Formula; Symmetry; Functional; 300 K lattice-scattering resistivity in the basal plane [μΩ cm]; e-ph resistivity at 300 K (I ∥ c) [μΩ cm]; Electron-phonon interaction constant lambda; Electronic mean free path at T = 300 K [nm]; expt.
lutetium; P63/mmc; DFT (PBEsol); 53.42; 24.64; 0.574; 2.688; resistivity 76.6 μΩ cm (in the basal plane, 295 K, handbook value), resistivity 34.7 μΩ cm (single crystal, along c, 298 K), electron–phonon coupling constant 0.31
α-nickel monosulfide; P63/mmc; DFT (r2SCAN); 54.74; 28.87; 0.690; 3.164; -
RuNi; P4/mmm; DFT (r2SCAN); 10.45; 11.20; 0.530; 4.673; -
B2 PdIn; -; DFT (r2SCAN); 10.29; 10.25; 0.477; 9.753; -